Computed values

We ran HSE12s on Rh3Ni3Cu [Cm] and found that its density of states within about 0.2 eV of the Fermi level is 0.428 states/eV per atom, its spin polarisation near the Fermi level is -33.90 % and its largest spin moment on one atom is 1.444 μB.

We ran r2SCAN on BaZnGa₂Cd [#119] and found that its density of states within about 0.2 eV of the Fermi level is 0.378 states/eV per atom.

We ran PBEsol on Sr₆IrO [#162] (+1.6% uniaxial strain along [0001]) and found that its density of states within about 0.2 eV of the Fermi level is 0.664 states/eV per atom, its energy relative to the unstrained cell is 1.775 meV/atom and its uniaxial stress, positive in tension is 0.914 GPa.

We ran LDA on Au₅NiBi [#123] and found that its density of states within about 0.2 eV of the Fermi level is 0.508 states/eV per atom, its elastic constant C11 is 147.9 GPa, its elastic constant C12 is 134.8 GPa, its elastic constant C13 is 120.6 GPa, its elastic constant C33 is 189.3 GPa and its elastic constant C44 is 37.16 GPa.

We ran PBEsol on Mn2B2Al MAB phase [Cmmm] and found that its density of states within about 0.2 eV of the Fermi level is 0.535 states/eV per atom, its spin polarisation near the Fermi level is 21.09 % and its largest spin moment on one atom is 0.352 μB. Experimentally, it has an ordered moment of 0.71 μB (for Mn, at 1.6 K, by neutron diffraction).

When Sn₂Se₃Te [#160] is calculated with optB88-vdW, the density of states within about 0.2 eV of the Fermi level is 0.732 states/eV per atom.

When B11 TiAu (-0.8% uniaxial strain along [001]) is calculated with vdW-DF, the density of states within about 0.2 eV of the Fermi level is 0.550 states/eV per atom and the mean Fermi velocity is 3.889 10⁵ m/s.

We ran PBEsol on Co2Pd6Ni [Fmmm] (+1.5% biaxial strain in the (001) plane, other dimensions held) and found that its density of states within about 0.2 eV of the Fermi level is 1.083 states/eV per atom, its spin polarisation near the Fermi level is -66.62 %, its largest spin moment on one atom is 2.053 μB, its energy relative to the unstrained cell is 7.925 meV/atom and its mean in-plane stress, positive in tension is 6.147 GPa.

When MoNi₃ [#59] is calculated with PBEsol, the density of states within about 0.2 eV of the Fermi level is 0.792 states/eV per atom.

When Au3Cu [Pm-3m] (+2% biaxial strain in the (111) plane) is calculated with TM (remark: doubtful), the density of states within about 0.2 eV of the Fermi level is 0.305 states/eV per atom and the mean Fermi velocity is 8.955 10⁵ m/s.

When SnMoS₄ [#8] is calculated with r²SCAN+rVV10, the density of states within about 0.2 eV of the Fermi level is 0.293 states/eV per atom.

We ran rVV10 on Fe2Sb3 [R-3c] (+0.75% biaxial strain in the (0001) plane) and found that its density of states within about 0.2 eV of the Fermi level is 0.838 states/eV per atom, its spin polarisation near the Fermi level is -17.78 % and its largest spin moment on one atom is 0.769 μB.